First-principles data

WC predicts that Mn2IrSn in F-43m (remark: not the ground state) has a magnetization M of 1.82 μB/atom. Experimentally, Mn2IrSn (inverse tetragonal Heusler, I-4m2) has a saturation moment per atom of 0.375 μB (1.8 K, SQUID magnetometry).